Crystal & Space group & System & expt. & Theory & Remark & Result \\
\hline
ordered Rb₀.₅Li₁.₅S & C2/m, no. 12 & biaxially strained by +1.5% in the (100) plane & - & PBEsol & - & total energy per atom referenced to zero strain 1.071 meV per atom; mean in-plane stress (negative in compression) 0.696 GPa \\
C$_{10}$H$_{3}$Br$_{2}$Cl$_{2}$IN$_{2}$ & P1, #1 & - & - & PBEsol+D3(BJ) & - & calculated energy gap 3.02 eV \\
Mg6CuGa2 & P-62m & - & - & MS1 & - & calculated energy gap 0.00 eV \\
TiNb$_{2}$Ga$_{3}$ & Cmmm, #65 & - & - & r2SCAN+D3(BJ) & - & E$_{f}$ -0.42 eV/atom \\
Cu3TeF8 & C222 & - & - & LDA & - & mean atomic volume 13.6 Å³ per atom \\
Ta$_{3}$RhFe$_{2}$Al$_{3}$ & P$\bar{6}$2m, #189 & fixed Hf$_{3}$RhFe$_{2}$Al$_{3}$ cell & - & r²SCAN & - & nearest-neighbor distance averaged over all atoms 2.595 angstrom; average Ta-site bond length (11 nearest neighbors) 2.850 angstrom \\
CaNi$_{2}$Sb$_{2}$O$_{4}$Se$_{2}$ & I4/mmm, #139 & [110] axis strained uniaxially by +2.4% & - & r2SCAN+rVV10 & - & average DOS within approximately ±0.4 eV of the Fermi level 0.439 states/eV per atom; total energy per atom referenced to zero strain 4.858 meV per atom; uniaxial normal stress (compression negative) 3.963 GPa \\
La$_{2}$Ni$_{4}$GaAl$_{3}$ & P$\bar{4}$m2, #115 & - & - & HSE06 & - & average DOS within approximately ±0.2 eV of the Fermi level 0.577 states/eV per atom \\
cubic SrTiO3 & Pm-3m & +3% shear strain between [001] and [110] & unstrained SrTiO3 (perovskite, Pm-3m): band gap 3.25 eV (ellipsometry) & PBEsol & - & calculated energy gap 1.73 eV \\
Co$_{6}$PdPt$_{3}$Ni$_{4}$ & P1, #1 & - & - & PET-OMat-S (machine-learned potential) & without LO-TO splitting & ω$_{max}$(Γ) 253 cm-1 \\
Co$_{4}$Ru$_{5}$ & I4/mmm, #139 & [110] axis strained uniaxially by -1% & - & r²SCAN & - & a 7.684 angstrom; lattice parameter c 3.674 angstrom; ρ 11.35 g cm⁻³; nearest-neighbor distance averaged over all atoms 2.531 angstrom; shortest Co–neighbor distance in the first coordination shell 2.513 angstrom; longest Co bond length in the first coordination shell 2.600 angstrom \\
Pt$_{3}$Ni$_{4}$Cu & I4/mmm, #139 & under 5 GPa pressure & - & AM05+SOC & - & net magnetic moment μ 0.28 μB per atom \\
NbZrPt$_{2}$S$_{8}$ & C2/m, #12 & - & - & SevenNet-0 (machine-learned potential) & doubtful: it includes the strain energy of another functional's geometry & E$_{f}$ -0.76 eV/atom \\
Ta$_{5}$Cr$_{3}$ & P4/mmm, #123 & - & - & PET-OMat-S (machine-learned potential) & - & mean atomic volume 15.7 Å³ per atom \\
BI$_{3}$ & P6$_{3}$/m, #176 & under 8 GPa pressure & - & N12-SX & - & calculated direct band gap 2.582 eV \\
hexagonal Pd$_{2}$Si & - & [11$\bar{2}$0] axis strained uniaxially by -0.75% & unstrained Pd2Si (P-62m): band gap 0 eV (a metal, no gap) & LDA & - & calculated energy gap 0.00 eV \\